DFT results

Calculations on monoclinic C$_2$Ca-II with PBE yield an average volume per atom of 16.3 Å^3/atom. When C2Ca (P-1) is measured, the volume is 16.32 Å³/atom (diffraction).

Calculations on orthorhombic GeO$_8$Si$_2$Sn (Pmmm) with rigid-ion Morse (force field) yield a lowest zone-center optical phonon frequency (negative if imaginary) of -152.9 cm-1.

Calculations on tetragonal AlCu$_2$InSe$_4$ (I$\bar{4}$) (-1.5% uniaxial strain along [100]) with PBEsol yield an average volume per atom of 22.6 Å^3/atom.

Calculations on Cs2PbGeI6 (Fm-3m) (+3% biaxial strain in the (001) plane, other dimensions held) with HSE06@PBE yield a theoretical band gap of 1.33 eV.